Simulation summary

VSiGe in P3_112 by GGA-PBEsol => length of lattice vector a 4.639 Å, lattice parameter c 6.434 Å, crystal density 6.300 g/cm³, average nearest-neighbor distance ⟨d_NN⟩ 2.523 Å
Co6FeGe in P-6m2 by GGA-PBEsol => length of lattice vector a 4.963 Å, lattice parameter c 4.012 Å, crystal density 9.352 g/cm³, average nearest-neighbor distance ⟨d_NN⟩ 2.464 Å
PtCr2WN in P4/mmm by r²SCAN => length of lattice vector a 3.948 Å, lattice parameter c 4.027 Å, crystal density 13.14 g/cm³, average nearest-neighbor distance ⟨d_NN⟩ 2.146 Å
WV2N3 in P3, +2% equibiaxial strain in (0001) by r²SCAN => length of lattice vector a 5.088 Å, lattice parameter c 5.407 Å, crystal density 8.979 g/cm³, average nearest-neighbor distance ⟨d_NN⟩ 1.994 Å, minimum first-shell distance around V 1.935 Å, largest V–ligand distance in the first coordination shell 2.089 Å
cubic perovskite CuLaO3 by r²SCAN => length of lattice vector a 3.843 Å, crystal density 7.329 g/cm³, average nearest-neighbor distance ⟨d_NN⟩ 2.081 Å
Nb2Re2S5Te3 in P3m1, +2% biaxial strain in the (0001) plane by r²SCAN+D3(BJ) => length of lattice vector a 3.439 Å, lattice parameter c 24.79 Å, crystal density 7.202 g/cm³, average nearest-neighbor distance ⟨d_NN⟩ 2.540 Å, minimum first-shell distance around Re 2.394 Å, largest Re–ligand distance in the first coordination shell 2.684 Å
AuFe8 in Immm, magnetic ordering: ferromagnetic by GGA-PBEsol => length of lattice vector a 2.952 Å, lattice parameter b 8.515 Å, lattice parameter c 8.530 Å, crystal density 9.970 g/cm³, average nearest-neighbor distance ⟨d_NN⟩ 2.414 Å
L12 Pd3Cr by r²SCAN => length of lattice vector a 3.894 Å, crystal density 10.44 g/cm³, average nearest-neighbor distance ⟨d_NN⟩ 2.754 Å, minimum first-shell distance around Cr 2.754 Å, largest Cr–ligand distance in the first coordination shell 2.754 Å
C5BCl2MnO5 in Fdd2, 2 GPa by HSE06+D3 => length of lattice vector a 6.424 Å, lattice parameter b 22.88 Å, lattice parameter c 11.60 Å, crystal density 2.156 g/cm³, average nearest-neighbor distance ⟨d_NN⟩ 1.321 Å, minimum first-shell distance around O 1.140 Å [experiment: C5BCl2MnO5 (Fdd2): a = 6.776, b = 23.778, c = 12.024 Å (173 K, diffraction, on the paper's own axes)]
IrCuMo4WTa in Pmm2, +3% equibiaxial strain in (010) by r²SCAN => length of lattice vector a 5.079 Å, lattice parameter b 4.868 Å, lattice parameter c 5.176 Å, crystal density 13.03 g/cm³, average nearest-neighbor distance ⟨d_NN⟩ 2.554 Å, minimum first-shell distance around Cu 2.735 Å
Mn2Ag2AsS6 in C2/m, spins ferromagnetic by GGA-PBEsol => length of lattice vector a 5.945 Å, lattice parameter b 10.02 Å, lattice parameter c 7.154 Å, crystal density 4.696 g/cm³, average nearest-neighbor distance ⟨d_NN⟩ 2.291 Å, lattice angle β of the conventional cell 100.1 °
SnPb5S5Se in Pm, uniaxial [100] strain of +1% by HSE => length of lattice vector a 7.432 Å, lattice parameter b 4.220 Å, lattice parameter c 10.34 Å, crystal density 7.136 g/cm³, average nearest-neighbor distance ⟨d_NN⟩ 2.843 Å, minimum first-shell distance around Se 2.974 Å
orthorhombic perovskite VScO3 by HSE => length of lattice vector a 5.431 Å, lattice parameter b 7.443 Å, lattice parameter c 5.048 Å, crystal density 4.683 g/cm³, average nearest-neighbor distance ⟨d_NN⟩ 1.982 Å, minimum first-shell distance around O 1.942 Å [experiment: a = 5.401, b = 7.501, c = 5.071 Å (295 K, on the paper's own axes)]
NbMoRu2Co2 in Cm, -0.5% biaxial strain in the (001) plane by r²SCAN => length of lattice vector a 5.366 Å, lattice parameter b 8.482 Å, lattice parameter c 7.143 Å, crystal density 10.59 g/cm³, average nearest-neighbor distance ⟨d_NN⟩ 2.561 Å, minimum first-shell distance around Nb 2.550 Å
Al2CuO4 spinel, 3 GPa by r²SCAN => length of lattice vector a 8.034 Å, crystal density 4.650 g/cm³, average nearest-neighbor distance ⟨d_NN⟩ 1.906 Å, minimum first-shell distance around O 1.900 Å, largest O–ligand distance in the first coordination shell 1.940 Å, volume change -1.388 % [experiment: Al2CuO4 (cubic spinel, Fd-3m) at ambient pressure: a = 8.086 Å (298 K); Al2CuO4 (Fd-3m) at ambient pressure: density 4532 kg/m³ (293 K)]
Sc3Sb2Te in P6_3/mmc by r²SCAN => length of lattice vector a 4.174 Å, lattice parameter c 20.39 Å, crystal density 5.463 g/cm³, average nearest-neighbor distance ⟨d_NN⟩ 2.916 Å, minimum first-shell distance around Te 3.029 Å, largest Te–ligand distance in the first coordination shell 3.029 Å
Bi3Ba6N2 in I4/mmm, uniaxial [110] strain of +2% by r²SCAN => length of lattice vector a 5.437 Å, lattice parameter c 28.37 Å, crystal density 5.859 g/cm³, average nearest-neighbor distance ⟨d_NN⟩ 2.905 Å, minimum first-shell distance around Bi 3.635 Å, largest Bi–ligand distance in the first coordination shell 4.336 Å
PdCu in R-3m, at 9 GPa by r²SCAN => length of lattice vector a 2.666 Å, lattice parameter c 12.48 Å, crystal density 11.02 g/cm³, average nearest-neighbor distance ⟨d_NN⟩ 2.588 Å, minimum first-shell distance around Pd 2.588 Å, largest Pd–ligand distance in the first coordination shell 2.666 Å
Sn2VTi5O2 in Amm2 by r²SCAN => length of lattice vector a 8.158 Å, lattice parameter b 3.128 Å, lattice parameter c 11.54 Å, crystal density 6.311 g/cm³, average nearest-neighbor distance ⟨d_NN⟩ 2.224 Å, minimum first-shell distance around O 2.061 Å
In2Te2S3 in C2/m by HSE06+D3 (remark: doubtful: two programs disagree under rev-vdW-DF2) => length of lattice vector a 13.30 Å
IrLa4SeS2 in P2/m, uniaxial [001] strain of -2.4% by r²SCAN => length of lattice vector a 7.424 Å, lattice parameter b 4.194 Å, lattice parameter c 7.295 Å, crystal density 6.913 g/cm³, average nearest-neighbor distance ⟨d_NN⟩ 2.939 Å, minimum first-shell distance around La 2.885 Å
Zn6Hg2S6TeSe in Imm2, +0.8% biaxial strain in the (001) plane by HSE => length of lattice vector a 8.070 Å, lattice parameter b 8.092 Å, lattice parameter c 11.26 Å, crystal density 5.386 g/cm³, average nearest-neighbor distance ⟨d_NN⟩ 2.401 Å, minimum first-shell distance around Te 2.597 Å
CaLaCu2Pb2 in P-3m1 by r²SCAN => length of lattice vector a 4.643 Å, lattice parameter c 7.900 Å, crystal density 8.113 g/cm³, average nearest-neighbor distance ⟨d_NN⟩ 2.887 Å
Al5PdY in P4/mmm by GGA-PBEsol => length of lattice vector a 4.285 Å, lattice parameter c 6.854 Å, crystal density 4.358 g/cm³, average nearest-neighbor distance ⟨d_NN⟩ 2.667 Å